Pd (palladium) was studied in AM05, where its cell volume per atom equals 14 Å^3/atom. Experiment gives it a volume of 14.71 Å³/atom (diffraction).
orthorhombic Hf2NbO8W in Immm, #71 was studied in PBEsol, where its theoretical density equals 8.810 g/cm^3, its average nearest-neighbour interatomic distance equals 2.026 Å, its unit-cell parameter a equals 6.120 Å, its b equals 6.775 Å, its c-axis lattice parameter equals 6.924 Å and its mean bond length between the Hf site and its 6 nearest neighbours equals 2.067 Å.
Within PBE, rhombohedral InN2Y in R-3m, #166 (constrained to the ScInN2 lattice) is found to have a stiffness matrix element C33 of 401.1 GPa, a stiffness matrix element C44 of 106.5 GPa, a Poisson's ratio from the Hill-averaged bulk and shear moduli of 0.299, a longitudinal wave velocity of the polycrystalline aggregate of 7.348 km s⁻¹, an aggregate shear-wave velocity VS of 3.931 km s⁻¹ and a Debye temperature derived from elastic moduli of 566.5 K.
Within PBEsol, trigonal AgCu2In in P-3m1, #164 is found to have a lowest zone-centre optic mode frequency (negative when imaginary) of 67.09 cm-1.